DFT results

Crystal; Space group; System; observed; Functional; Remark; Result
Hf2V7C6; P1; -; -; r2SCAN; -; mean density of states in a window of roughly ±0.4 eV centred on EF 0.412 states/eV per atom
Au₂CuIn; P4/mmm, No. 123; -; -; PBEsol; -; "mean density of states in a window of roughly ±0.2 eV centred on EF 0.291 states/eV per atom; ⟨vF⟩ 11.63 10⁵ m/s"
Mn₂GeBr₆; P-31c, No. 163; -; -; r2SCAN; doubtful: it includes the strain energy of another functional's geometry; relative energy vs. the P-31m ordering with 67% heteroatomic pairs -0.026 meV/atom
RbAgC2N2; R-3m; -; -; r2SCAN; -; "optical absorption threshold at 10 per micron 4.102 eV; 589 nm reflectivity 5.632 %; RI at 589 nm 1.622; imaginary part of the refractive index at 589 nm 0.000; RI at 193 nm 1.635; imaginary part of the refractive index at 193 nm 0.374"
C₆H₁₄N₂; P2₁/c, No. 14; +1.5% biaxial strain in the (001) plane; -; rVV10; -; calculated band gap Eg 4.24 eV
Sb₃AsS₃; R-3m, No. 166; -1.5% biaxial strain in the (0001) plane; -; r2SCAN+D3(BJ); -; "mean density of states in a window of roughly ±0.4 eV centred on EF 0.118 states/eV per atom; E(ε) − E(0) 3.675 meV/atom; mean in-plane normal stress in the tension-positive convention -1.531 GPa"
As₂SO₂; C2, No. 5; +3% biaxial strain in the (001) plane; -; LMBJ; -; calculated minimum direct band gap 3.906 eV
In₂Ga₂AsSb₃; R-3m, No. 166; -; -; r2SCAN-L; -; volume 24.9 Å3/atom
CrNiF₆; R-3, No. 148; -1% biaxial strain in the (0001) plane; -; r2SCAN+rVV10; -; calculated band gap Eg 0.31 eV
BaBiN3; Pm-3m; -; -; MACE-MPA-0 (machine-learned potential); -; lowest q = 0 optical phonon frequency ν_opt (minus sign if imaginary) -139.6 cm^-1
K₂BaPtO₄; I-4m2, No. 119; -2% biaxial strain in the (001) plane; -; PBEsol; -; volume 16.6 Å3/atom
CaAl₂S₄ (calcium thioaluminate); I422, No. 97; +0.8% uniaxial strain along [100]; -; PBEsol; -; volume 21.3 Å3/atom
β-YPS; C2/m, No. 12; at 3 GPa; -; PBEsol; -; mh* (harmonic average over directions) 2.353 m_0
TiW₂Al₅; P4/mmm, No. 123; +1% uniaxial strain along [110]; -; HSE06; -; mean density of states in a window of roughly ±0.2 eV centred on EF 0.337 states/eV per atom
InGa4Al2N7; R3m; -; -; MS-B86bl; -; calculated band gap Eg 0.98 eV
FePt₂Ni; Pmmm, No. 47; -; -; rVV10; -; enthalpy of formation -0.15 eV atom⁻¹
HfZrGa₂; C2, No. 5; -1.5% biaxial strain in the (100) plane; -; SevenNet-0 (machine-learned potential); -; "E(ε) − E(0) 4.120 meV/atom; mean in-plane normal stress in the tension-positive convention -2.377 GPa"
VMo₂S₄Te₂; P3m1, No. 156; -; -; rev-vdW-DF2; -; volume 20.4 Å3/atom
Cr₃C₂ (trichromium dicarbide); Cmcm, No. 63; +1.2% uniaxial strain along [010]; -; TPSS; -; mean density of states in a window of roughly ±0.2 eV centred on EF 0.723 states/eV per atom
GdVO4; I41/amd; -2.4% uniaxial strain along [001], other dimensions held; -; PBEsol; -; "largest on-site spin moment 6.781 μ_B; E(ε) − E(0) 8.464 meV/atom; uniaxial tensile stress (negative in compression) -8.122 GPa"
Fe3Ni; P2/m; +1% uniaxial strain along [100]; -; LDA (VWN); -; "mean density of states in a window of roughly ±0.2 eV centred on EF 1.177 states/eV per atom; ⟨vF⟩ 2.504 10⁵ m/s; spin polarisation in the vicinity of the Fermi level -27.11 %; largest on-site spin moment 2.395 μ_B"
C₅₂H₄₆S₄; P-1, No. 2; -; -; LDA; doubtful; effective mass of electrons 2.46 m_0
CoNi₃Au₂Sn₈; Pm, No. 6; -; -; r2SCAN; -; volume 19.6 Å3/atom
rocksalt cadmium(II) selenide; -; -; CdSe (P63mc): volume 28.05 Å³/atom (diffraction); PBEsol; -; volume 22.2 Å3/atom
C2F6Se; P21/m; -; -; rev-vdW-DF2; -; volume 14.3 Å3/atom
CsNaTlBi; R3m, No. 160; -; -; r2SCAN; -; "crystal density 5.716 g/cm3; mean nearest-neighbour distance 3.355 Å; a 5.306 Å; c lattice constant 20.35 Å; average of the 6 shortest interatomic distances from the Na site 3.269 Å"
Ni₃AgCu₄In₄; P3m1, No. 156; -; -; PET-OMat-S (machine-learned potential); -; volume 15.3 Å3/atom
Ba4PtNi; C2/m; -; -; BEEF-vdW; -; mean density of states in a window of roughly ±0.2 eV centred on EF 0.522 states/eV per atom
Cs₄RbCuSb₂; R-3m, No. 166; +2% uniaxial strain along [1-100], other dimensions held; -; HSE06; -; "mean nearest-neighbour distance 3.380 Å; distance from antimony to the closest atom in its first coordination shell 2.523 Å; maximum first-shell bond length around antimony 2.523 Å"
CsAlAsH; P3m1, No. 156; +2.4% biaxial strain in the (0001) plane, other dimensions held; -; PET-OMat-S+D3(BJ) (machine-learned potential); -; "E(ε) − E(0) 7.998 meV/atom; mean in-plane normal stress in the tension-positive convention 2.050 GPa"
CuMo₈; I4/mmm, No. 139; -; -; PET-OMat-S (machine-learned potential); without LO-TO splitting; highest optical phonon frequency at Γ 241 cm^-1
HfGa₂F₈; C2/m, No. 12; -; -; evGW0@r2SCAN; -; calculated band gap Eg 7.62 eV